Computed values

GGA-PBEsol gives the Au-Cu-In compound Au4CuIn4 in I-42m a lattice constant a of 5.672 Å, a lattice constant c of 11.18 Å, a density of 12.10 g/cm³ and a mean distance to the nearest neighbour of 2.598 Å. PBEsol+DMFT predicts that the cobalt aluminum germanide CoAl6Ge2 in P-6 has a largest lasting moment of a d shell in the paramagnet of 0.060 μB, a largest instantaneous moment of a d shell of 1.306 μB and a mass enhancement of the quasiparticles of 1.057. r2SCAN-L gives the zirconium titanium selenide ZrTi2Se6 in C2/m (remark: doubtful: it includes the strain energy of another functional's geometry) an energy of formation of -1.31 eV per atom. GGA-PBEsol gives the Ti-Co-Cu compound Ti4CoCu in P4/mmm ((110)-plane biaxial strain: +1%, cell clamped out of plane) a net moment of 0.05 μB per atom. In experiments on PdSi (Pnma) at ambient pressure, the volume is 14.65 Å³/atom (diffraction). GGA-PBEsol predicts that MnP-type palladium monosilicide in Pnma (external pressure of 3 GPa) has a volume of 14.3 Å³ per atom. r²SCAN gives NbTaCN in R-3m a lattice constant a of 3.148 Å, a lattice constant c of 30.90 Å, a density of 11.26 g/cm³, a mean distance to the nearest neighbour of 2.194 Å, a shortest distance from Ta to its first shell of neighbours of 2.150 Å and a longest distance from Ta to its first shell of neighbours of 2.296 Å. MACE-MPA-0 (machine-learned potential) predicts that Sc3NbMn4 in Pmmm has an energy of formation of 0.01 eV per atom. LDA gives GaAl5P5As in Pmm2 (applied [001]–[010] shear of +2.25%) a hole mass (harmonic mean over directions) of 0.309 m_e. SCAN gives the iron indium nitride Fe7InN2 in P4/mmm a net moment of 1.75 μB per atom. EAM (force field) gives the Co-Cu-Al compound CoCu2Al4 in R-3m (remark: doubtful: it relaxed to a cell whose proportions differ from the given one's by over 8%) a lowest optical phonon at the zone centre (negative if imaginary) of 49.69 cm⁻¹. In the lab, BaNiO3 (P63/mmc) shows a volume of 13.20 Å³/atom (diffraction). r²SCAN gives hexagonal perovskite barium nickelate a volume of 13.2 Å³ per atom. M08-SO predicts that lead metaniobate in Pmma has a calculated band gap of 5.97 eV. GGA-PBEsol predicts that W3HfC2N2 in R-3m (constrained to the HfTi3C2N2 lattice) has a calculated band gap of 0.00 eV. PET-OMat-S (machine-learned potential) predicts that MoRu5 in Cmmm (+1% biaxial strain in the (001) plane) has an energy relative to the unstrained cell of 3.160 meV/atom and a mean in-plane stress, positive in tension of 3.554 GPa. r²SCAN gives the zirconium platinum nickel silicide Zr2PtNiSi4 in Pm a density of states within about 0.4 eV of the Fermi level of 0.476 states/eV per atom. GLLB-SC gives Sr4PBiS in I4mm (at 2 GPa) a calculated band gap of 1.90 eV. PET-MAD-S 1.6 (machine-learned potential) gives the Mg-In-Sn compound Mg3InSn4 in Pmmm a bulk modulus of 45 GPa. GGA-PBEsol predicts that Ba3Mn2O7 in Imm2 has an energy of formation of -2.41 eV per atom. optB88-vdW predicts that the Ta-Cu compound Ta3Cu5 in P4/mmm ((001)-plane biaxial strain: +2.4%, cell clamped out of plane) has a density of states within about 0.2 eV of the Fermi level of 0.903 states/eV per atom. GGA-PBEsol predicts that the iron cobalt nickel boride Fe4CoNi3B4 in Amm2 has an energy of formation of -0.33 eV per atom. r²SCAN gives CdHfN2 in I41/amd a lattice constant a of 4.520 Å, a lattice constant c of 9.936 Å, a density of 10.43 g/cm³ and a mean distance to the nearest neighbour of 2.209 Å. LDA predicts that CdZnCu4Si2S4Se4 in P1 has a calculated band gap of 0.86 eV. r²SCAN predicts that the Mn-Fe-Pt-Ni compound MnFe4Pt4Ni in P4mm has a calculated band gap of 0.00 eV. PBEsol+DMFT predicts that the vanadium silicide VSi in P2_13 has a largest lasting moment of a d shell in the paramagnet of 0.149 μB, a largest instantaneous moment of a d shell of 1.869 μB and a mass enhancement of the quasiparticles of 1.246.